HSE06 gives thortveitite-type Sc2Ge2O7 (-0.75% biaxial strain in the (100) plane) a calculated band gap Eg of 6.41 eV.

r²SCAN gives ordered Ge0.25Si0.75 (space group Pmmn, orthorhombic) (+3% biaxial strain in the (001) plane) a V/N of 21.5 Å3/atom.

PBE0 predicts that CdGeP2 chalcopyrite (+1% biaxial strain in the (001) plane, other dimensions held) has a lowest q = 0 optical phonon frequency ν_opt (minus sign if imaginary) of 68.72 cm-1.

HSE12s gives Ca3Bi2 (space group P-3m1) (remark: doubtful: it relaxed to a cell whose proportions differ from the given one's by over 8%) a lowest q = 0 optical phonon frequency ν_opt (minus sign if imaginary) of 58.29 cm-1.

r²SCAN gives CuP (space group Cmcm) (on the lattice of RuP) (remark: doubtful) an average electron speed at the Fermi level of 7.023 10⁵ m/s.

r²SCAN predicts that δ′-NbN (space group P63/mmc, hexagonal) (-1.6% uniaxial strain along [0001]) has a unit-cell edge length a of 2.979 Å, a lattice constant c of 5.494 Å, a density ρ of 8.410 g/cm3, a mean nearest-neighbour distance of 2.201 Å, a shortest N–neighbor distance in the first coordination shell of 2.201 Å and a first-shell N bond distance (max.) of 2.201 Å. As measured, unstrained NbN (phase not stated) has a density of 8.47 g/cm³. As measured, unstrained NbN (δ (NbN II), hexagonal, P63/mmc) has a = 2.968, c = 5.535 Å (X-ray powder diffraction).

r²SCAN gives cristobalite-type BPO4 (space group I-4, tetragonal) (at 4 GPa) a V/N of 9.9 Å3/atom. In experiments on BPO4 (I-4) at ambient pressure, the volume is 10.38 Å³/atom (diffraction).

r²SCAN predicts that Ag2GaBSeS3 (space group P1) (remark: doubtful) has a directional harmonic mean hole mass ⟨1/mh*⟩⁻¹ of 0.786 m₀.